Compound  Symmetry  System  Theory  Remark  Result  experiment
Tl2SnSTe2  P3m1  -  DFT-PBEsol  -  density of states within about 0.2 eV of the Fermi energy 0.670 states/eV per atom; stiffness matrix element C11 55.02 GPa; stiffness matrix element C12 40.87 GPa; stiffness matrix element C13 36.95 GPa; stiffness matrix element C33 50.85 GPa; stiffness matrix element C44 -1.56 GPa  -
ScV5  Cmmm  same cell size and shape as ScMo5  vdW-DF  -  density of states within about 0.2 eV of the Fermi energy 1.730 states/eV per atom  -
SrCaPb2TeSe2S  Pm  -  r²SCAN-L  -  orientationally averaged effective hole mass (harmonic average) 0.395 m_0; mixing enthalpy with respect to Pm SrCaPb2TeS3 and Pm SrCaPb2TeSe3 -12.40 meV atom⁻¹  -
Ba2BeN2  I4/mmm  -0.75% uniaxial strain along [100]  DFT-r2SCAN  without LO-TO splitting  highest optical phonon frequency at Γ 1195 1/cm  -
ScPd5As  P4/mmm  -  DFT-PBEsol  -  cell volume per atom 15.7 A^3/atom  -
RbVOBr3Cl  P1  -  DD-PBE0+SOC  -  theoretical VBM–CBM gap 2.67 eV  -
herzenbergite (SnS)  -  ε_biax = +3% in the (001) plane  DFT-PBEsol  -  cell volume per atom 24.0 A^3/atom  unstrained SnS (Pnma): volume = 24.19 Å³/atom (diffraction)
SrAs2  P21/m  -  DFT-PBEsol  -  cell volume per atom 24.7 A^3/atom  -